Computed values

crystal  space group  expt.  method  electron-phonon coupling constant λ (r2SCAN)
ScRh3  Pm-3m  -  linear response in r2SCAN  0.44
orthorhombic Ge1 Li1 Ru1  Cmcm, no. 63  -  linear response in r2SCAN  0.27
orthorhombic Mo1 Nb1 Ti2  Imm2, no. 44  -  linear response in r2SCAN  1.01
tetragonal Mn1 Nb2  I4/mmm, no. 139  -  linear response in r2SCAN  0.26
kotulskite (palladium monotelluride)  P6₃/mmc, no. 194  electron–phonon coupling constant 0.7 (polycrystal, by McMillan's formula, McMillan formula from Tc and a Debye temperature of 200 K)  linear response in r2SCAN  0.80
trigonal Mo4 Nb2 W3  P3̄m1, no. 164  -  linear response in r2SCAN  0.25
Pd8Pb  I4/mmm  -  linear response in r2SCAN  0.26